{"compound": "SnS", "space_group": "Pnma", "system": "(010) surface, 10.0 Å film", "method": "PBE0@PBE", "ionization potential [eV]": 5.59, "experimental value": "SnS (Pnma): ionisation energy = 4.71 eV (single crystal, 300 K, XPS)"}
{"compound": "indium tribromide", "system": "2D sheet", "method": "PBEsol", "ionization potential [eV]": 7.27}
{"compound": "Bi4S3Se3", "space_group": "C2/m", "system": "2D sheet, 1 monolayer", "method": "PBE+D3", "ionization potential [eV]": 6.14}
{"compound": "BaSnS2", "space_group": "P21/c", "system": "(010) surface, film thickness 6.0 Å", "method": "PBE", "ionization potential [eV]": 3.87}
{"compound": "ScYAlN3", "space_group": "P3m1", "system": "(11-20) surface, film thickness 7.9 Å", "method": "PBE", "ionization potential [eV]": 3.10}
{"compound": "LiInAsCl", "space_group": "R3m", "system": "(11-20) surface, film thickness 6.3 Å", "method": "HSE06@PBE", "ionization potential [eV]": 5.52}
{"compound": "diamond-cubic Ge", "space_group": "Fd-3m", "system": "(001) surface, 18.7 Å film, hydrogen-capped", "method": "rSCAN", "ionization potential [eV]": 4.67}
{"compound": "diantimony triselenide", "space_group": "Pnma", "system": "2D sheet, 3-layer-thick film", "method": "LDA", "ionization potential [eV]": 5.22, "experimental value": "Sb2Se3 (orthorhombic, Pbnm setting, Pnma): ionisation energy = 5.13 eV ((100) face, XPS valence band edge and secondary electron cut-off)"}